Computed values

We ran PBEsol on beta-Ag<sub>2</sub>Te and found that its volume is 21.8 Å³ per atom. Measurements on it find a volume of 22.58 Å³/atom (295 K, diffraction).
When livingstonite HgSb<sub>4</sub>S<sub>8</sub> is calculated with PBE0, the electronic permittivity is 6.92. Measurements on it find an electronic permittivity of 7 (livingstonite, 295 K).